Calculated properties

Task: estimate the r2SCAN result for Pd5HgAs (space group P4/mmm).
Answer: cell parameter a 4.019 Å and lattice parameter c 7.067 Å

Task: estimate the LDA result for rock salt-type Al₀.₆₇Sc₀.₃₃N:La (16.7% of cations) (zero stress, one Al₂₄Sc₁₆La₈N₄₈ special quasirandom structure (SQS)) (remark: not checked against measurements).
Answer: a-axis lattice constant 4.450 Å

Task: estimate the r2SCAN result for LaB₂C₂ (space group No. 127).
Answer: cell parameter a 5.390 Å and lattice parameter c 4.000 Å
As measured, it has a = 5.402, c = 3.959 Å (diffraction).

Task: estimate the HSE06 result for Be and Sn co-doped wurtzite GaN (16.7% and 16.7% of cation sites, respectively) (zero stress, one Ga₃₂Be₈Sn₈N₄₈ special quasirandom structure (SQS)) (remark: not checked against measurements).
Answer: a-axis lattice constant 3.180 Å and lattice constant c 5.154 Å

Task: estimate the r2SCAN+rVV10 result for wurtzite GaN with Be on 12.5% of the cation sites and compensating vacancies on 4.17% of the N sites (stress-free, one quasi-random Ga42Be6N46 cell) (remark: not checked against measurements).
Answer: a-axis lattice constant 3.151 Å and lattice constant c 5.129 Å

Q: What does PBEsol give for polar Pca2₁ ZrO₂ containing Y on 6.25% of cation sites together with compensating O-site vacancies on 1.56% of O sites ((001) epitaxial film, +1% biaxial strain, alloy modeled by one Zr₃₀Y₂O₆₃ SQS) (remark: not checked against measurements)?
A: The a-axis lattice constant is 5.318 Å, the cell length b is 5.116 Å and the lattice constant c is 5.067 Å.

Task: estimate the PBEsol result for TiO₂ in the rutile structure with Ce occupying 4 of the Ti sites in 8 formula units (disorder modeled by one unstressed quasirandom cell, P1 space group, ideal rutile frame with b ≥ a) (remark: not checked against measurements; the rutile cell is partly reconstructed).
Answer: a-axis lattice constant 4.813 Å, unit-cell dimension b 4.827 Å, lattice parameter c 3.341 Å, cell volume per formula unit 38.56 Å³ and largest deviation of α, β or γ from 90° 6.3 °

Q: What does r2SCAN give for layered hexagonal Al₀.₆₇Sc₀.₃₃N doped with 16.7 cat% B, held flat (epitaxially strained to the (0001) plane of the wurtzite phase at -3% biaxial strain, single Al₂₄Sc₁₆B₈N₄₈ SQS) (remark: not checked against measurements)?
A: The a-axis lattice constant is 3.124 Å and the lattice constant c is 5.065 Å.

Q: What does r2SCAN give for Heusler InAu₂Y?
A: The cell parameter a is 6.952 Å.
Measurements on it find a = 6.893 Å.

Task: estimate the PBEsol result for PtLi (space group No. 187).
Answer: cell parameter a 2.719 Å and lattice parameter c 4.204 Å
As measured, PtLi (P-6m2) has a = 2.728, c = 4.226 Å (diffraction).

Q: What does LDA give for polar orthorhombic (Pca21) ZrO2 with Y on 12.5% of the cation sites and Nb on 12.5% of the cation sites (stress-free, one quasi-random Zr24Y4Nb4O64 cell) (remark: not checked against measurements)?
A: The a-axis lattice constant is 5.220 Å, the cell length b is 5.029 Å and the lattice constant c is 5.048 Å.

Task: estimate the RPBE result for B2 ScRu (space group Pm-3m).
Answer: cell parameter a 3.238 Å
Experiment gives it a = 3.203 Å (diffraction).